DFT results

* c-boron nitride: GFN1-xTB (tight binding) (remark: without LO-TO splitting) highest Γ-point phonon frequency 1007 1/cm [observed: highest zone-centre phonon 1054 cm⁻¹]
* γ-indium monoselenide (space group R3m): PET-OMat-S+D3(BJ) (machine-learned potential) average volume per atom 29.3 Å³/atom
* D03 Fe₃Ga: HSE total magnetic moment per atom 2.21 μB/atom
* Ir2 Mo1 Ru4 W1 (space group Amm2): LAK (remark: doubtful: it includes the strain energy of another functional's geometry) formation energy -0.23 eV atom⁻¹
* cadmium cyanamide (space group I-4m2): r²SCAN-L average volume per atom 17.0 Å³/atom [observed: CdCN2 (R-3m): volume 13.10 Å³/atom (diffraction)]
* Cu2 S1 Sc2 Te3 (space group C2): PBEsol0+SOC theoretical energy gap 0.70 eV
* Al1 Co1 Cu1 (space group I4mm): GGA-PBEsol near-Fermi-level density of states (DOS, window half-width ≈ 0.2 eV) 0.497 states/eV per atom, average electron speed at the Fermi level 3.763 10⁵ m/s, shear modulus (VRH average) 81.01 GPa, Hill-averaged Young's modulus 210.6 GPa, elastic tensor component C11 240.1 GPa, elastic tensor component C12 139.7 GPa
* bismuth oxytelluride (space group I4/mmm), biaxially strained by +0.8% in the (110) plane: MN12-L near-Fermi-level density of states (DOS, window half-width ≈ 0.2 eV) 0.043 states/eV per atom
* In1 Ir1 Mg1 Zr1 (space group F-43m), -3% [110] uniaxial strain: GGA-PBEsol (remark: doubtful) mean clamped-ion dielectric constant 20.51, orientationally averaged refractive index in the long-wavelength limit 4.529
* Mo1 Se4 Ta2 Te2 (space group P3m1), ε = -3.6% along [11-20], all other strain components zero: MS1 near-Fermi-level density of states (DOS, window half-width ≈ 0.2 eV) 0.606 states/eV per atom
* Mn1 O3 Pb2 (space group Immm): HSEsol (remark: not the ground state) near-Fermi-level density of states (DOS, window half-width ≈ 0.2 eV) 0.133 states/eV per atom, electron spin polarization in an energy window around EF 11.44 %, maximum local spin moment 3.391 Bohr magnetons
* Ag2 In1 (space group C2/m), at the lattice parameters of Mg₂In: GGA-PBEsol near-Fermi-level density of states (DOS, window half-width ≈ 0.2 eV) 0.338 states/eV per atom, free-carrier plasma energy averaged over all directions 7.411 eV, direction-averaged ρλ 11.08 10⁻¹⁶ Ω m²